Simulation summary

monoclinic V5S8 [C2/m], substitutional Ag on the vanadium site (site 3 of 3), 1 in 10 by DFT-r2SCAN => lattice parameter a 11.13 Å, cell parameter along the b axis 6.880 Å, unit-cell parameter c 8.028 Å, ⟨dNN⟩ (dopant site, 6-fold coordination) 2.565 Å, relative variation of the volume per atom 3.120 %
orthorhombic NiMgO2 [Pmmm], substitutional N on the O site (next to 4 Mg and 2 Ni), 1 in 24 by DFT-r2SCAN => lattice parameter a 2.971 Å, cell parameter along the b axis 2.955 Å, unit-cell parameter c 4.159 Å, ⟨dNN⟩ (dopant site, 6-fold coordination) 2.080 Å, relative variation of the volume per atom 0.244 %
La2Ir3AgSb4 [P-4m2], In substituting for Ir (4-fold site), 1 in 12 by DFT-r2SCAN => lattice parameter a 4.648 Å, unit-cell parameter c 10.63 Å, ⟨dNN⟩ (dopant site, 4-fold coordination) 2.975 Å, relative variation of the volume per atom 1.828 %
trigonal Al2Mo3Nb3C4 [P3m1] by DFT-r2SCAN => lattice parameter a 3.076 Å, unit-cell parameter c 18.92 Å
tetragonal Pt2LuSi2 [P4/nmm] by DFT-r2SCAN => lattice parameter a 4.102 Å, unit-cell parameter c 9.953 Å
orthorhombic SnFeAg2Se4 [Pmn21] by DFT-r2SCAN => lattice parameter a 8.217 Å, cell parameter along the b axis 7.379 Å, unit-cell parameter c 6.943 Å
triclinic SiO2 [P1], substitutional N on the O site (site 7 of 8), 1 in 16 by DFT-PBEsol => lattice parameter a 4.986 Å, cell parameter along the b axis 7.101 Å, unit-cell parameter c 7.216 Å, ⟨dNN⟩ (dopant site, 2-fold coordination) 1.711 Å, relative variation of the volume per atom 1.065 %
orthorhombic AlInPAs [Pmm2] by DFT-r2SCAN => lattice parameter a 4.082 Å, cell parameter along the b axis 4.096 Å, unit-cell parameter c 11.59 Å
LaRhAgGa2 [Cmme], Au substituting for Ag, 1 in 6 by DFT-r2SCAN => lattice parameter a 6.183 Å, cell parameter along the b axis 6.193 Å, unit-cell parameter c 10.42 Å, ⟨dNN⟩ (dopant site, 5-fold coordination) 2.616 Å, relative variation of the volume per atom -0.226 %
TiSiO4 [P63mc] by DFT-r2SCAN => lattice parameter a 5.588 Å, unit-cell parameter c 9.105 Å
Mg2ScNbO6 [R3], P substituting for O (site 1 of 2), 1 in 24 by DFT-HSE06 => lattice parameter a 5.257 Å, unit-cell parameter c 14.23 Å, ⟨dNN⟩ (dopant site, 4-fold coordination) 2.411 Å, relative variation of the volume per atom 4.025 %
tetragonal NiFe2As [I-4] by DFT-PBEsol => lattice parameter a 9.098 Å, unit-cell parameter c 4.523 Å, theoretical density 8.704 g/cm³, mean nearest-neighbour distance 2.313 Å, shortest nearest-neighbor distance 2.280 Å
eta-Cu2Ti4O, substitutional Co on the Cu site, 1 in 8 by DFT-r2SCAN => lattice parameter a 11.38 Å, ⟨dNN⟩ (dopant site, 12-fold coordination) 2.683 Å, relative variation of the volume per atom -0.350 %
tetragonal CuNi3 [P4/mmm] by DFT-PBEsol => lattice parameter a 2.465 Å, unit-cell parameter c 6.977 Å
Sc4BiSe3 [Pmmm] by DFT-r2SCAN => lattice parameter a 3.946 Å, cell parameter along the b axis 5.636 Å, unit-cell parameter c 7.951 Å
orthorhombic CuRh3Ca2Sb4 [C222], substitutional Hf on the Ca site, 1 in 6 by DFT-r2SCAN => lattice parameter a 6.321 Å, cell parameter along the b axis 6.294 Å, unit-cell parameter c 10.72 Å, ⟨dNN⟩ (dopant site, 18-fold coordination) 3.532 Å, relative variation of the volume per atom -0.408 %
trigonal Zn2HgS2Te [P3m1], substitutional Se on the Te site (next to 4 Zn), 1 in 8 by DFT-r2SCAN => lattice parameter a 4.061 Å, unit-cell parameter c 20.33 Å, ⟨dNN⟩ (dopant site, 4-fold coordination) 2.460 Å, relative variation of the volume per atom -1.070 %
monoclinic Sn2Ni2Sb [P21/m] by DFT-r2SCAN => lattice parameter a 5.168 Å, cell parameter along the b axis 4.003 Å, unit-cell parameter c 9.140 Å, theoretical density 8.409 g/cm³, mean nearest-neighbour distance 2.604 Å, conventional unit-cell parameter β 95.56 deg
Cs2TeCl4I2 [I4/mmm] by DFT-HSE06 => lattice parameter a 8.097 Å, unit-cell parameter c 10.82 Å, theoretical density 3.694 g/cm³, mean nearest-neighbour distance 2.944 Å, shortest nearest-neighbor distance 2.546 Å
trigonal Bi3In4Au3 [P3m1], substitutional Zn on the Au site (next to 3 Au and 4 In), 1 in 9 by DFT-r2SCAN => lattice parameter a 4.505 Å, unit-cell parameter c 15.29 Å, ⟨dNN⟩ (dopant site, 7-fold coordination) 2.771 Å, relative variation of the volume per atom -0.643 %
trigonal Sn3Ga3Au4 [P3m1], substitutional Cd on the Ga site (site 1 of 3), 16.7% Cd by DFT-r2SCAN => lattice parameter a 4.368 Å, unit-cell parameter c 13.17 Å, ⟨dNN⟩ (dopant site, 4-fold coordination) 2.735 Å, relative variation of the volume per atom 1.274 %
cubic Pd3PtFe12 [Im-3m] by DFT-PBEsol => lattice parameter a 7.345 Å
hexagonal CuAgO2 [P63/mmc], substitutional Zn on the Cu site, 1 in 8 by DFT-r2SCAN => lattice parameter a 2.973 Å, unit-cell parameter c 12.28 Å, ⟨dNN⟩ (dopant site, 6-fold coordination) 2.037 Å, relative variation of the volume per atom 0.463 %
triclinic AlCdCl4 [P-1] by HSE06+D3 => lattice parameter a 6.620 Å, cell parameter along the b axis 6.635 Å, unit-cell parameter c 9.498 Å, theoretical density 2.656 g/cm³, mean nearest-neighbour distance 2.221 Å, mean interlayer distance 9.225 Å [observed: b = 6.555 Å (single crystal, single-crystal structure determination, on the paper's own axes)]
melilite-type CoBa2Si2O7, substitutional Sr on the Ba site, 25% Sr by DFT-HSE06 => lattice parameter a 8.192 Å, unit-cell parameter c 5.347 Å, ⟨dNN⟩ (dopant site, 8-fold coordination) 2.686 Å, relative variation of the volume per atom -2.353 %
tetragonal Al5CoCr [P4/mmm] by DFT-PBEsol => lattice parameter a 4.017 Å, unit-cell parameter c 6.267 Å
AlV2C MAX phase, substitutional Si on the C site, 1 in 8 by DFT-r2SCAN => lattice parameter a 2.930 Å, unit-cell parameter c 13.16 Å, ⟨dNN⟩ (dopant site, 6-fold coordination) 2.202 Å, relative variation of the volume per atom 3.621 %
hexagonal AlTa2TiC2 [P63/mmc], substitutional Si on the Al site, 1 in 8 by DFT-r2SCAN => lattice parameter a 3.080 Å, unit-cell parameter c 18.74 Å, ⟨dNN⟩ (dopant site, 12-fold coordination) 2.936 Å, relative variation of the volume per atom -0.589 %
Cd2HgZn5S8 [P1] by DFT-r2SCAN => lattice parameter a 3.919 Å, cell parameter along the b axis 7.586 Å, unit-cell parameter c 12.28 Å
Te4O9 [R-3] by r2SCAN+rVV10 => lattice parameter a 9.327 Å, unit-cell parameter c 14.47 Å [observed: a = 9.32, c = 14.486 Å (diffraction)]
Ag3PSe4 [Pmn21], Si substituting for Se (site 1 of 3), 12.5% Si by DFT-r2SCAN => lattice parameter a 7.747 Å, cell parameter along the b axis 7.437 Å, unit-cell parameter c 6.624 Å, d_avg (doped site to nearest atom) 2.310 Å, relative variation of the volume per atom -2.214 %
tetragonal ZnPr2BaO5 [I4/mcm], substitutional Rb on the Ba site, 1 in 4 by DFT-PBEsol => lattice parameter a 6.665 Å, unit-cell parameter c 11.48 Å, ⟨dNN⟩ (dopant site, 10-fold coordination) 2.967 Å, relative variation of the volume per atom -0.110 %